First-principles data

crystal  space group  case  functional  V/N [Å³/atom]  experiment
InGa4P3As2  R3m  uniaxially strained by +0.5% along [11-20]  r2SCAN  22.4  -
CdAg2VS4  I-4  -  r2SCAN  22.8  -
W2Cu  Fmmm  -  PET-OMAD-S (machine-learned potential)  14.4  -
ordered Mg0.5Cd0.5Se  P-4m2  -  PBEsol  27.2  -
GaBNP  P3m1  -3.6% biaxial strain in the (0001) plane  PET-OMat-S (machine-learned potential)  11.3  -
CrCo5  P4/mmm  -  PBEsol  10.4  -
K2UO4  I4/mmm  -  MACE-MPA-0 (machine-learned potential)  18.4  volume 17.62 Å³/atom (diffraction)
PtS  P42/mmc  -1.5% uniaxial strain along [100]  r2SCAN  18.5  unstrained PtS (P42/mmc): volume 18.36 Å³/atom (diffraction)
Ga4Al3NP6  R3m  -  PBEsol  18.8  -
Pb2SnSe3  Imm2  -  optB86b-vdW  28.5  -
In3B4P6As  R3m  -  PBEsol  17.0  -
LaMoN3  Pmc2_1  -  SevenNet-l3i5 (machine-learned potential)  14.6  -